LaScO₃ (P3m1, No. 156)
functional: DFT-PBE
mean atomic volume: 13.9 A^3/atom
experiment: LaScO3 (Pnma): volume = 13.31 Å³/atom (diffraction)

Ni3CdGe4O8 (Pm)
functional: PW91
remark: not the ground state
magnetic moment: 0.38 μ_B/atom

B₂NAs (P-6m2, No. 187), on the lattice of B2NP
functional: rev-vdW-DF2
remark: without LO-TO splitting
highest-frequency Γ mode without LO–TO splitting: 1373 cm⁻¹

FePdB₂ (Amm2, No. 38), on the lattice of FeNiB2
functional: DFT-PBE
density of electronic states g(E) within roughly 0.2 eV on either side of the Fermi level: 0.380 states/eV per atom
average Fermi velocity: 3.687 10⁵ m/s
spin polarization near the Fermi level: -1.06 %
maximum local spin moment: 1.057 μ_B

GeCo (Pm-3m, No. 221), spins ferromagnetic
functional: DFT-PBE
formation energy per atom: -0.02 eV/atom

Zr₂Sn₃O₁₀ (Cmmm, No. 65)
functional: DFT-PBE
orientationally averaged effective hole mass (harmonic average): 1.819 mₑ
Voigt–Reuss–Hill shear modulus: 87.13 GPa
modulus of elasticity (Hill average): 225.2 GPa

HgTe (F-43m)
functional: DFT-PBEsol
formation energy per atom: -0.15 eV/atom
experiment: formation enthalpy = -7.6 kcal/mol (298 K)

4H-Si (P6₃/mmc, No. 194), +1% biaxial strain in the (11-20) plane
functional: GFN1-xTB (tight binding)
mean atomic volume: 22.3 A^3/atom
experiment: unstrained Si (Fd-3m): volume = 20.02 Å³/atom (298 K, diffraction)

Ge₃Si (P3m1, No. 156), -0.75% biaxial strain in the (0001) plane
functional: DFT-r2SCAN
lattice strain Δd/d0 of the (0001) planes: 0.208 %

InFeO₃ (Pm-3m, No. 221)
functional: PET-OMat-S (machine-learned potential)
min. optical phonon freq. at Γ (imag. as negative): -162.6 cm⁻¹

Sm₃Ni₂Hg₂ (Pnma, No. 62)
functional: DFT-PBE
mean atomic volume: 22.9 A^3/atom

Pt₂AuAg (C2/m, No. 12)
functional: WC
density of electronic states g(E) within roughly 0.2 eV on either side of the Fermi level: 0.478 states/eV per atom